Computed values

## cubic MgTe (magnesium telluride) in F4̄3m
LDA results
mean clamped-ion dielectric constant: 5.652
zero-frequency electronic refractive index (directional average): 2.377
ne − no: 0.000

## layered lithium niobite, +2% uniaxial strain along [11-20]
AM05 results
calculated min. direct gap: 1.425 eV

## InAlBAs3 in Pmn21, on the lattice of InAlBP3
vdW-DF-cx results
calculated min. direct gap: 0.232 eV

## rhombohedral Ba₂YSbO₆ in R3̄
r2SCAN results
me*: 0.43 m0

## cubic AuMgCuZn in F4̄3m
PET-OMat-S (machine-learned potential) results
volume: 15.5 Å³ per atom

## tetragonal WOI₄ in I4/m
LDA results
volume: 28.4 Å³ per atom

## hexagonal Ti₄ZnInN₂ in P6̄m2, -3% uniaxial strain along [1-100], other dimensions held
HSE06 results
lowest optical-branch frequency at the BZ center (negative for an imaginary mode): 82.13 cm-1

## tetragonal PbSe₂ (lead diselenide) in I4/mcm, +1.5% uniaxial strain along [100]
LDA results
volume: 25.6 Å³ per atom

## Ta5W in P-3m1, at 16 GPa
PBEsol results
density of states within about 0.2 eV of the Fermi energy: 1.009 states/eV per atom

## rhombohedral Pb₅S₂Se₂Te in R3m, +1% uniaxial strain along [0001]
PBEsol results
remark: without LO-TO splitting
highest optical phonon frequency at Γ: 218 cm-1

## rhombohedral MgHgS₂ in R3̄m
PBEsol results
me*: 0.27 m0

## rhombohedral bismuth in R3̄m
PBEsol results
unit-cell parameter a: 4.519 Å
cell length c: 11.74 Å
density ρ: 10.02 g/cm³
mean nearest-neighbor separation: 3.074 Å
avg. distance from Bi to its 6 NNs: 3.273 Å
measured: a = 4.535, c = 11.814 Å (78 K, diffraction), density = 9.8 g/cm³ (rhombohedral, 298 K)

## TiMoSe2Te2 in P-6m2
rVV10 results
heat of formation: -0.49 eV per atom

## rhombohedral LaNiCu₂ in R3m
PET-OMat-S (machine-learned potential) results
c44: 16.59 GPa
polycrystalline Poisson's ratio ν (Hill average): 0.352
polycrystalline longitudinal sound velocity: 3.908 km/s
polycrystalline transverse sound velocity: 1.866 km/s
θD from the mean sound velocity: 237.7 K

## orthorhombic RuSi (ruthenium monosilicide) in Cmcm, on the lattice of PtSi
LAK results
calculated band gap: 0.00 eV
measured: unstrained RuSi (P213): band gap = 0.26 eV (electrical transport)

## Ga2B4As3Sb3 in P3m1
PBEsol results
lowest optical-branch frequency at the BZ center (negative for an imaginary mode): 46.68 cm-1
κl,avg (300 K): 39.04 W/(m K)
κph(300 K) perpendicular to the c axis: 48.52 W/(m K)
average κL at room temperature (isotopically pure): 41.26 W/(m K)

## pyrite-type tin dioxide in Pa3̄, -0.5% uniaxial strain along [111]
r2SCAN results
remark: without LO-TO splitting
highest optical phonon frequency at Γ: 659 cm-1
measured: unstrained SnO2 (rutile (cassiterite), P42/mnm): highest zone-centre phonon = 773 cm⁻¹ (Raman)

## rhombohedral CdIn₂SiO₆ in R3
MACE-MPA-0 (machine-learned potential) results
G_Hill: 60.92 GPa
VRH-averaged elastic modulus E: 161.1 GPa
c11: 279.3 GPa
c12: 142.6 GPa
c13: 83.24 GPa
c33: 214.3 GPa

## monoclinic CoCu₅ in P2/m
LDA results
net spin moment: 0.20 Bohr magnetons per atom

## Hf2V2C3 in I4/mmm
PBEsol results
remark: without LO-TO splitting
highest optical phonon frequency at Γ: 814 cm-1

## monoclinic LuBrI₂ in P2₁/m, +0.75% biaxial strain in the (010) plane
rVV10 results
remark: without LO-TO splitting
highest optical phonon frequency at Γ: 156 cm-1

## hexagonal BaSrMg₄Ag₆ in P6/mmm, +4.5% biaxial strain in the (10-10) plane, other dimensions held
HSE06 results
calculated band gap: 0.00 eV

## cubic MgTiIrAl in F4̄3m
B3LYP results
calculated min. direct gap: 2.250 eV

## BaAlGaB2O7 in R3, +2.4% uniaxial strain along [11-20], other dimensions held
DD-RSH-CAM results
calculated min. direct gap: 8.843 eV